{"formula": "wurtzite cadmium telluride", "measured": "CdTe (F-43m): volume 34.01 Å³/atom (diffraction)", "xc": "DFT (r2SCAN)", "mean atomic volume [Å³/atom]": 35.4}
{"formula": "β-tin telluride", "measured": "volume 31.11 Å³/atom (diffraction)", "xc": "PBEsol+SOC", "mean atomic volume [Å³/atom]": 31.1}
{"formula": "Pb3SSe2", "sg": "C2/m", "xc": "SevenNet-0 (machine-learned potential)", "mean atomic volume [Å³/atom]": 29.1}
{"formula": "CuFePCl", "sg": "Pmm2", "xc": "PBE+D3(BJ)", "mean atomic volume [Å³/atom]": 17.6}
{"formula": "PtIrAl", "sg": "P3m1", "xc": "DFT (PBE)", "mean atomic volume [Å³/atom]": 14.7}
{"formula": "Pt2Cu3Al5", "sg": "P4/mmm", "case": "(001) biaxial strain, ε = -1.5%", "xc": "DFT (PBE)", "mean atomic volume [Å³/atom]": 13.9}
{"formula": "Hf2Zr2C3N", "sg": "R-3m", "case": "-0.5% biaxial strain in the (0001) plane", "xc": "PET-OMat-S (machine-learned potential)", "mean atomic volume [Å³/atom]": 12.5}
{"formula": "SnSi3Ge4", "sg": "P-43m", "case": "-1.5% biaxial strain in the (111) plane", "xc": "CHGNet 0.3.0 (machine-learned potential)", "mean atomic volume [Å³/atom]": 23.6}